Calculated properties

K2FeF5 in Pnma by r2SCAN+U => average volume per atom 15 Å^3/atom [measured: volume 15.15 Å³/atom (296 K, diffraction)]